Simulation summary

r²SCAN gives Pb2YbF6 in P-62m a formation enthalpy of -3.09 eV/atom.
Experiment gives Ag3SbS3 (R3c) a formation enthalpy of -141 kJ/mol, or -0.209 eV/atom (298 K, EMF). GGA-PBE gives pyrargyrite (silver thioantimonite) a formation enthalpy of -0.14 eV/atom.
When FeO2H (Pnma) is measured, the formation enthalpy is -560 kJ/mol (powder, 298.15 K, transposed temperature drop calorimetry). r²SCAN gives FeO2H in Pnnm a formation enthalpy of -1.40 eV/atom.
r²SCAN predicts that ZrCu4Ag in F-43m has a formation enthalpy of -0.16 eV/atom.
r2SCAN+rVV10 predicts that LiHg2InTe4 in I-42m has a formation enthalpy of -0.45 eV/atom.
r²SCAN predicts that Hf5Ni2Bi in I4/mcm has a formation enthalpy of -0.30 eV/atom.
r2SCAN+rVV10 predicts that Cs2HgGeTe4 in I-42m has a formation enthalpy of -0.66 eV/atom.
r²SCAN gives Hf3CoNi2Ga3 in P-62m a formation enthalpy of -0.61 eV/atom.
r²SCAN gives Ce2Cr4Al3C3 in C2/m a formation enthalpy of -0.29 eV/atom.
r2SCAN+rVV10 gives ZnMn4S5 in P3m1 a formation enthalpy of -1.07 eV/atom.
r2SCAN+rVV10 predicts that Ga2HfBr6 in P-31m has a formation enthalpy of -1.10 eV/atom.
r2SCAN+rVV10 predicts that Y2FeBr2 in P-3m1 has a formation enthalpy of -0.99 eV/atom.
GGA-PBE gives U2W3Si4 in P21/c a formation enthalpy of -0.31 eV/atom.
GGA-PBE predicts that ScCo4B4 in P42/nmc has a formation enthalpy of -0.52 eV/atom.
r²SCAN gives Ru2ZrSi in Fm-3m a formation enthalpy of -0.79 eV/atom.
r2SCAN+rVV10 predicts that Cs2NiO3 in Cmc21 has a formation enthalpy of -1.22 eV/atom.
r²SCAN predicts that platinum trifluoride (PtF3) in R-3 has a formation enthalpy of -1.32 eV/atom.
r²SCAN predicts that VMn2Sb3 in P63/mmc has a formation enthalpy of -0.23 eV/atom.
r²SCAN gives CdPd2F6 in I41/amd a formation enthalpy of -1.70 eV/atom.
r²SCAN gives CeMn2Si2 in I4/mmm a formation enthalpy of -0.61 eV/atom.
r²SCAN gives LiTlCl2 in Cmcm a formation enthalpy of -1.62 eV/atom.
r2SCAN+U predicts that Fe3O4F in P-1 has a formation enthalpy of -1.79 eV/atom.
r2SCAN+D4 gives monochlorosilane (SiH3Cl) in Cmc21 a formation enthalpy of -0.38 eV/atom.
Experiment gives CuWO4 (P-1) a formation enthalpy of -1105 kJ/mol, or -1.9088 eV/atom (298 K). GGA-PBEsol predicts that monoclinic wolframite-type copper tungstate has a formation enthalpy of -1.62 eV/atom.
Experiment gives FeVO4 (P-1) a formation enthalpy of -277.72 kcal/mol (298 K). HSE gives FeVO4 in F-43m a formation enthalpy of -2.15 eV/atom.
GGA-PBE gives Tm4Nb2O11 in P-1 a formation enthalpy of -3.27 eV/atom.
r2SCAN+U predicts that Cs2NaMoF6 in Fm-3m has a formation enthalpy of -3.03 eV/atom.
GGA-PBE predicts that SmFe2SiC in Cmcm has a formation enthalpy of -0.48 eV/atom.
rev-vdW-DF2 gives defect chalcopyrite cadmium gallium telluride in I-4 a formation enthalpy of -0.33 eV/atom.
r²SCAN gives La3Mn4Al4 in I4/mmm a formation enthalpy of -0.28 eV/atom.
r²SCAN gives FeCo2B in Pnma a formation enthalpy of -0.18 eV/atom.
GGA-PBE predicts that Rb2PtF4 in I4/mmm has a formation enthalpy of -2.10 eV/atom.